Computed values

r²SCAN run on CsCl-type ZnAu finished: volume = 15.7 Å³/atom; vs observed: volume = 16.23 Å³/atom (diffraction)
GGA-PBE run on ordered GeS0.2Se0.2Te0.6 in Cm, +2% [010] uniaxial strain finished: mean electron effective mass = 0.19 m_e